Computed values

tetragonal Al5AsP4 [I-4] was studied in PBEsol, where its ε(0) equals 10.7.
orthorhombic HfO8TiZr2 [Cmm2] was studied in PBEsol, where its hole eff. mass (directional harmonic avg.) equals 2.080 m0.
KLaSiS4 [P21/m] (-1.5% uniaxial strain along [100], other dimensions held) was studied in r2SCAN, where its mean distance to the closest neighbouring atom equals 2.379 Å, its min. La–1NN distance equals 2.886 Å and its maximum first-shell La–neighbour separation r_max equals 2.978 Å.
Within SevenNet-l3i5 (machine-learned potential), rhombohedral B3GaP2Sb2 [R3m] is found to have an elastic constant C44 of 48.90 GPa, a νH of 0.268, a Vickers hardness predicted by an empirical model of 8.054 GPa, a longitudinal sound velocity vl (polycrystalline) of 5.779 km s⁻¹, a polycrystalline shear wave velocity of 3.253 km s⁻¹ and a Debye temperature derived from elastic moduli of 420.8 K.
Sr3ZrOsO7 [I4mm] was studied in PBEsol, where its mean atomic volume equals 13.8 Å^3/atom.
wurtzite ZnS [P63mc] was studied in r2SCAN (remark: without LO-TO splitting), where its highest-frequency Γ mode without LO–TO splitting equals 343 cm⁻¹. In the lab, ZnS (F-43m) shows a highest zone-centre phonon of 277 cm⁻¹ (Raman scattering at room temperature).
orthorhombic InN3ScY [Imm2] ([001], [100] shear strain component = +1.8%) was studied in r²SCAN+rVV10, where its theoretical smallest direct gap equals 1.970 eV.
Within rev-vdW-DF2, trigonal Mo3SeTe7W [P3m1] (+3% [11-20] uniaxial strain) is found to have a mean atomic volume of 25.1 Å^3/atom.
orthorhombic CLi [Immm] (-1.5% biaxial strain parallel to (100)) was studied in PBE, where its CBM effective mass equals 0.60 m0.
monoclinic As2B3In2Sb3 [Cm] was studied in PET-OMat-S (machine-learned potential), where its heat of formation equals 0.23 eV atom⁻¹.
trigonal PdPtTe2 [P-3m1] was studied in MACE-MPA-0 (machine-learned potential), where its lowest ω_opt(Γ) (< 0 if imaginary) equals 38.34 cm⁻¹.
Within revPBE, PbFCl-type ClFSr (+2.4% biaxial strain in (001), no Poisson relaxation) is found to have a CBM effective mass of 0.59 m0.
orthorhombic GaNbO4 (gallium niobate) [Cmmm] (+1.5% biaxial strain parallel to (001)) was studied in HSE06@PBE, where its theoretical smallest direct gap equals 3.436 eV.
tetragonal BaNbO6SrZr [P4mm] was studied in PBE, where its heat of formation equals -3.05 eV atom⁻¹.
Within TPSS, tetragonal MgO2Zn [P-4m2] ([100], [001] shear strain component = +1.8%) is found to have a theoretical smallest direct gap of 2.087 eV. In the lab, MgO2Zn (alloy, P63mc) shows a band gap of 4.5 eV (film).
Within PBEsol, orthorhombic Ge2Si2TiZr [F222] (-1.5% biaxial strain parallel to (001)) is found to have a mean atomic volume of 15.6 Å^3/atom.